Computed values

[r2SCAN meta-GGA] (0 1 0)-oriented orthorhombic O1 Zr4 surface (space group #64): surface energy = 1.92 J/m2
[r2SCAN+rVV10] (1 1 1)-oriented tetragonal Ag1 Al1 Mn2 Te4 surface (space group #121): surface energy = 0.54 J/m2
[r2SCAN meta-GGA] (0 0 1)-oriented tetragonal Bi1 Cd1 La1 O1 surface (space group #129) (remark: may be polar): surface energy = 0.74 J/m2
[r2SCAN+rVV10] triclinic Al2 Te5 Ti1 (space group #2): net magnetic moment = 0.00 μB/atom
[r2SCAN meta-GGA] tetragonal In1 O4 Ru1 (space group #109): density = 6.58 g/cm³, energy above competing phases = 32 meV/atom, cohesive energy = 4.68 eV/atom
[r2SCAN meta-GGA] (10-11)-oriented hexagonal C1 Ca1 O3 surface (space group #194) (remark: may be polar): surface energy = 1.14 J/m2; vs measured: C1 Ca1 O3 (calcite, R-3c): surface energy = 0.23 J/m² ((10-11) face)
[r2SCAN meta-GGA] hexagonal Mn3Sn: bulk modulus = 76 GPa; vs measured: bulk modulus = 64.5 GPa (hexagonal kagome, antiferromagnetic, single crystal, 300 K, resonant ultrasound spectroscopy)
[r2SCANh] monoclinic Cu4 Fe2 O5 (space group #7): volume = 13.9 Å³/atom
[r2SCAN meta-GGA] orthorhombic Ag1 Au2 Ga1 (space group #62): formation energy = -0.09 eV/atom
[r2SCAN meta-GGA] CoFeO3 (space group R-3): shear modulus = 95 GPa, Young's modulus = 250 GPa
[DFT (PBEsol)] monoclinic Mn7 Se8 (space group #12): formation energy = -0.36 eV/atom
[r2SCAN+U] monoclinic Mn4 O9 W2 (space group #9): shear modulus = 57 GPa, Young's modulus = 153 GPa
[r2SCAN+U+rVV10] monoclinic O7 V2 W1 (space group #4): formation energy = -2.33 eV/atom
[r2SCAN+rVV10] NiAs-type CoSb: formation energy = -0.05 eV/atom; vs measured: formation enthalpy = -41.8 kJ/mol (hexagonal, 298 K)
[r2SCAN meta-GGA] trigonal Co1 Mn1 Ni2 Si2 (space group #164): shear modulus = 93 GPa, Young's modulus = 240 GPa
[r2SCAN meta-GGA] monoclinic Al1 Cl1 F4 (space group #14): net magnetic moment = 0.00 μB/atom
[r2SCAN+rVV10] hexagonal C6 Mn3 N8 S3 (space group #174): volume = 14.5 Å³/atom
[r2SCAN+U] CuZnV2O6 (space group C2) (remark: the magnetic order is undecided): net magnetic moment = 0.10 μB/atom
[r2SCAN meta-GGA] tetragonal B1 Be1 In1 S4 (space group #82): formation energy = -0.74 eV/atom
[r2SCAN+U] monoclinic Cu3 O12 Os4 (space group #10): net magnetic moment = 0.07 μB/atom
[r2SCAN+U] rhombohedral Cu2 Fe1 O7 Sc3 (space group #160): gain of a spin spiral over the lowest collinear order = 16.5 meV per magnetic atom, twist of the spin spiral = 369 ° per nm, period of the spin spiral = 10 Å, angle from collinear of the spiral's nearest spins that turn = 60 °
[DD-RSH-CAM with spin-orbit coupling] tetragonal Ba1 O6 Sr1 Ta1 Y1 (space group #86): theoretical band gap = 6.48 eV
[r2SCAN meta-GGA] monoclinic Ge1 P2 Sr5 (space group #5): net magnetic moment = 0.00 μB/atom
[spin-polarised G0W0@HSE06 (with PBEsol+U's spin-orbit coupling added)] VSb2O6 (space group P-31m), start: HSE06: band gap by G0W0 from HSE06 with spin-orbit coupling = 2.05 eV, splitting of the conduction edge between the spins by G0W0 from HSE06 with spin-orbit coupling = 0.00 eV, margin from the conduction edge up to the lowest empty d level by G0W0 from HSE06 with spin-orbit coupling = 3.85 eV
[r2SCAN meta-GGA] orthorhombic Cu1 F2 Li1 Na1 O1 (space group #38): formation energy = -2.22 eV/atom
[the RPA on the volume (on r2SCAN's orbitals)] Tl2BaGeTe4 (space group P-421c): volume by the RPA = 34.69 Å³ per atom
[r2SCAN+U] rhombohedral Mg3 O5 V2 (space group #166): shear modulus = 122 GPa, Young's modulus = 297 GPa
[r2SCAN meta-GGA] cubic Ba1 Bi1 O6 Sr1 Tb1 (space group #216) (remark: 4f moments left out): net magnetic moment = 0.00 μB/atom
[r2SCAN meta-GGA] tetragonal Na2 O1 Sb2 Zr2 (space group #139): density = 5.00 g/cm³, energy above competing phases = 19 meV/atom, cohesive energy = 4.40 eV/atom, states at Fermi level = 0.19 per eV per atom
[r2SCAN meta-GGA] InIrO (space group R-3): density = 11.94 g/cm³, energy above competing phases = 100 meV/atom, cohesive energy = 5.10 eV/atom, states at Fermi level = 0.37 per eV per atom
[r2SCAN+rVV10] Cu4O3 (space group I41/amd): largest atomic moment = 0.58 μB, magnetisation = 0.00 T, lead of parallel spins over the best other order = -30.7 meV per magnetic atom; vs measured: ordered moment = 0.46 μB (for Cu, on Cu²⁺, the only magnetic site, by neutron diffraction, on a natural single crystal)
[r2SCAN meta-GGA] orthorhombic Au3 Mn2 Si1 (space group #63): volume = 17.4 Å³/atom